Calculated properties

We ran DFT-r2SCAN on As₂Mg₂O₇ [C2, no. 5] (without spin polarization) and found that its atomic volume is 11.8 Å^3/atom. When As2Mg2O7 (C2/m) is measured, the volume is 11.77 Å³/atom (diffraction).
We ran r2SCAN+rVV10 on SrPd2Bi2 [P4/nmm] and found that its spin polarization P of the electric current (P < 0 for minority spin) is 0.0 %, its rms Fermi velocity is 5.68 10⁵ m/s, its min. plasma freq. over all directions is 2.28 eV, its ρλ product is 19.5 10⁻¹⁶ Ω m², its ρ × λ (best axis) is 15.0 10⁻¹⁶ Ω m² and its resistivity scaling figure of merit ρ0 × λ (worst axis) is 49.5 10⁻¹⁶ Ω m².